Computed values

formula  space group  case  theory  remark  result  observed
wurtzite CdSe  P63mc, #186  [11-20], [1-100] shear strain component = +1.5%  DFT-LDA  -  average nearest-neighbor distance 2.595 Å; shortest Cd–neighbor distance in the first coordination shell 2.595 Å; longest Cd–X distance (X = first-shell neighbor) 2.601 Å  -
hexagonal Co6PtNi  P-6m2, #187  +2% uniaxial deformation along [11-20]  DFT-LDA  -  net magnetic moment μ 1.34 μ_B/atom  -
ScLuO3  P3m1  +2.4% biaxial strain in the (0001) plane  GGA-PBE  -  volume 12.3 Å³ per atom  -
monoclinic Ni2GeSi  P21, #4  -  GGA-PBE  -  DOS(EF) 0.334 states/eV per atom  -
tetragonal HfZr2TiO8  I-42m, #121  +1.5% uniaxial deformation along [110]  rev-vdW-DF2  -  orientationally averaged effective hole mass (harmonic average) 1.674 m₀  -
orthorhombic VAsO5  Pmn21, #31  -  PBE+D3(BJ)  -  computed bandgap energy 1.63 eV  -
trigonal Pb2CGe  P3m1, #156  -  SCAN  doubtful: it includes the strain energy of another functional's geometry  formation enthalpy 1.01 eV atom⁻¹  -
monoclinic LiFeS2O8  C2/m, #12  at a pressure of 2 GPa  PBEsol0  -  largest atomic spin magnetic moment 4.276 μB  LiFeS2O8 (P21/c) at ambient pressure: ordered moment 4.33 μB (for Fe, 1.85 K, neutron powder diffraction)
hexagonal RuNbS4  P-6m2, #187  -  rVV10  -  stiffness matrix element C33 68.84 GPa; stiffness matrix element C44 7.43 GPa  -
cubic K3TeF  Pm-3m, #221  ε_biax = -2.4% in the (001) plane  PET-OMat-S (machine-learned potential)  -  volume 29.2 Å³ per atom  -
orthorhombic GaAlN2  Pmc21, #26  -3% strain along [010], no Poisson relaxation  GGA-PBE  -  average electron effective mass 0.25 m₀  -
orthorhombic CoPdGe2  Pmn21, #31  -1.5% uniaxial deformation along [100]  PW91  -  volume 15.0 Å³ per atom  -
MgCd2ZnTe4  P3m1  -  rSCAN  doubtful: it includes the strain energy of another functional's geometry  formation enthalpy -0.66 eV atom⁻¹  -
monoclinic ZrCl4  P2/c, #13  at a pressure of 2 GPa  PBE+D3(BJ)  doubtful  orientationally averaged effective hole mass (harmonic average) 1.395 m₀  -
cubic BaTiO3  Pm-3m  -  GW (G₀W₀@PBE)  -  computed bandgap energy 3.04 eV  band gap 3.41 eV (thermal gap from high-temperature equilibrium conductivity (above 600 C), conductivity minimum vs PO2)
monoclinic Y3AlN4  Pm, #6  -  r2SCAN meta-GGA  -  orientationally averaged effective hole mass (harmonic average) 0.838 m₀; Hill-averaged shear modulus GH 42.47 GPa; VRH-averaged elastic modulus E 114.8 GPa; Hill-averaged Poisson ratio 0.351; speed of sound (longitudinal, polycrystalline) 6.325 km/s  -
monoclinic MgZnSi2O6  C2/c, #15  [100], [010] shear strain component = +1.5%  r2SCAN meta-GGA  doubtful  orientationally averaged effective hole mass (harmonic average) 4.775 m₀  -
GaSe  -  2D sheet  GGA-PBEsol  -  ionization potential 5.88 eV  -
cubic ZrRh  Pm-3m, #221  -  WC  -  bulk elastic modulus 182 GPa  -
monoclinic LiAgFeTe2  C2/m, #12  -  DFT-LDA  not the ground state  net magnetic moment μ 0.63 μ_B/atom  -
orthorhombic InB7N8  Imm2, #44  -  PET-OMat-S (machine-learned potential)  doubtful: it includes the strain energy of another functional's geometry  formation enthalpy -0.51 eV atom⁻¹  -
monoclinic PdPtNi6Si8  Pm, #6  -  MACE-MPA-0 (machine-learned potential)  -  volume 12.8 Å³ per atom  -
tetragonal BaSrHf2O6  P4/mmm, #123  -1% uniaxial deformation along [001]  SevenNet-l3i5 (machine-learned potential)  -  strain energy per atom 1.368 meV atom⁻¹; uniaxial stress (tension positive) -3.063 GPa  -
trigonal ZnSiN2  P3m1, #156  +1.5% biaxial (0001) strain at constant perpendicular cell length  GGA-PBEsol  -  lowest optical-branch frequency at the BZ center (negative for an imaginary mode) 164.8 cm^-1  -
tetragonal ZrMoSe5  I4mm, #107  -  PET-MAD-S 1.6 (machine-learned potential)  -  volume 41.1 Å³ per atom  -
monoclinic IrRh2Al3  C2/m, #12  ε_biax = -1.2% in the (001) plane  GGA-PBEsol  doubtful  strain energy per atom 5.354 meV atom⁻¹  -
orthorhombic LaNiInGa  Cmmm, #65  -  MACE-MPA-0 (machine-learned potential)  -  formation enthalpy -0.53 eV atom⁻¹  -
tetragonal FePt2Ni9  P4/mmm, #123  -  LAK  -  net magnetic moment μ 0.91 μ_B/atom  -
HfSn2Te3S2Se  -  sheet, -1% biaxial strain in its plane  GGA-PBE  -  average nearest-neighbor distance 2.676 Å; thickness d from the bottommost to the topmost atom 3.612 Å; shortest Sn–neighbor distance in the first coordination shell 2.595 Å; longest Sn–X distance (X = first-shell neighbor) 3.044 Å  -
VSSe  -  2D sheet  GGA-PBE  -  net magnetic moment μ 0.19 μ_B/atom  -
orthorhombic Sr2NiF6  Cmce, #64  -  PBE+U  -  unit-cell parameter a 16.82 Å; lattice constant b 5.749 Å; c-axis lattice parameter 5.745 Å  -
monoclinic SnGe3Se4  Pm, #6  -3.6% uniaxial deformation along [010]  rev-vdW-DF2  -  unit-cell parameter a 4.573 Å; lattice constant b 3.821 Å; c-axis lattice parameter 11.18 Å; crystallographic density Dx 5.546 g cm⁻³; average nearest-neighbor distance 2.607 Å; shortest Ge–neighbor distance in the first coordination shell 2.576 Å  -